First-principles data

| Compound | Symmetry | Case | Method | Remark | Result | lab value |
|---|---|---|---|---|---|---|
| YSi₂ | P6/mmm | +2% equibiaxial strain in (0001) | PET-OMAD-S (machine-learned potential) | without LO-TO splitting | ω_max(Γ) 371 1/cm | - |
| Zn2NBr | - | sheet, -1% biaxial strain in its plane | HSE06@PBE | doubtful | EA 3.4 eV | - |
| Pb2ZrTiO6 | Fm-3m | - | PW91 | - | calculated bandgap energy 2.4 eV | - |
| zinc-blende CuBr | - | -1% equibiaxial strain in (111) | DFT-PBE | doubtful | relative change in the (111) interplanar spacing 0.842 % | - |
| Hf₈C₅ | R3̄m | -1% equibiaxial strain in (0001) | DFT (r2SCAN) | - | average volume per atom 15 Å³ per atom | - |
| Sc5Al2N7 | C2/m | - | MS2 | - | directional harmonic mean hole mass ⟨1/m_h*⟩⁻¹ 0.408 m_0 | - |
| GaAlBi₂ | R3m | - | DFT-PBEsol | - | average volume per atom 32 Å³ per atom | - |
| 2H-MoSSe | P6₃mc | pressure: 1 GPa | rev-vdW-DF2 | - | average volume per atom 19 Å³ per atom | - |
| Sn3Ge3Si2 | P3m1 | at 3 GPa | PET-OMat-S (machine-learned potential) | - | average volume per atom 26 Å³ per atom | - |
| CoNi₃ | P6₃/mmc | - | DFT-PBEsol | - | electronic density of states near the Fermi level (within about 0.2 eV) 1.535 states/eV per atom; spin polarisation near the Fermi level -78.82 %; max. atomic spin moment m_s 1.712 μB; total-energy difference E − E_Cmmm 10.82 meV/atom | CoNi3 (alloy, Fm-3m): ordered moment 1.9 μB (for Co, neutron diffuse scattering) |
| BaSrPCl | P4/mmm | - | DFT (r2SCAN) | - | compression modulus 39 GPa | - |
| Ca₂ZnO₂Cl₂ | I4/mmm | pressure: 5 GPa | PET-OMAD-S (machine-learned potential) | - | average volume per atom 15 Å³ per atom | - |
| ZnCd₃S₄ | Cm | - | PET-OMAD-S (machine-learned potential) | - | average volume per atom 23 Å³ per atom | - |
| As₂Te₃ | - | freestanding sheet | DFT-PBE | - | CBM effective mass 1.21 m_0 | - |
| AlB2-type HfB2 | P6/mmm | +2.4% biaxial strain in the (0001) plane | DFT (r2SCAN) | - | electronic density of states near the Fermi level (within about 0.2 eV) 0.106 states/eV per atom; ΔE vs. the undeformed cell 20.90 meV/atom; mean in-plane stress (negative in compression) 13.61 GPa | - |
| Y₆ScGaN₈ | C2/m | [001] axis strained uniaxially by -0.5% | DFT-PBE | - | directional harmonic mean hole mass ⟨1/m_h*⟩⁻¹ 0.421 m_0; ΔE vs. the undeformed cell 0.273 meV/atom; uniaxial stress (tension positive) -1.166 GPa | - |
| Zr₄Cr₃Mn₅ | P6₃/mmc | - | DFT-PBE | - | max. atomic spin moment m_s 1.490 μB | - |
| SbBN₂ | R32 | pressure: 12 GPa | rev-vdW-DF2 | - | unit-cell parameter a 4.938 angstrom; unit cell dimension c 21.90 angstrom; ρ_calc 5.189 g/cm^3; average nearest-neighbor distance 1.604 angstrom; mean bond length between the Sb site and its 3 nearest neighbours 2.088 angstrom | - |
| InB₄As₅ | R3m | - | SevenNet-l3i5 (machine-learned potential) | doubtful: it relaxed to a cell whose proportions differ from the given one's by over 8% | formation enthalpy 0.0 eV atom⁻¹ | - |
| CuGaSiO₄ | Cc | - | DFT-PBE | - | average volume per atom 12 Å³ per atom | - |
| CuAu-type InGaP₂ | - | uniaxially strained by +1.5% along [110], zero transverse strain | DFT-PBEsol | - | average nearest-neighbor distance 2.429 angstrom; minimum distance from In to its nearest neighbors 2.533 angstrom; maximum distance from In to its first-shell neighbors 2.533 angstrom | - |
| HfMo2N3 | P-6m2 | +3% biaxial strain in the (10-10) plane, other dimensions held | PET-OMat-S (machine-learned potential) | - | ΔE vs. the undeformed cell 43.70 meV/atom; mean in-plane stress (negative in compression) 20.48 GPa | - |
| BN | Fmm2 | [001] axis strained uniaxially by -3% | LDA (VWN) | - | calculated bandgap energy 3.4 eV | unstrained BN (hexagonal, P63/mmc): band gap 6.4 eV (approximate) |
| Ga₄PAs₃ | I4̄2m | - | GW (G₀W₀@PBE) | - | calculated bandgap energy 1.3 eV | Ga4PAs3 (alloy, F-43m): band gap 1.72 eV (film, photoluminescence) |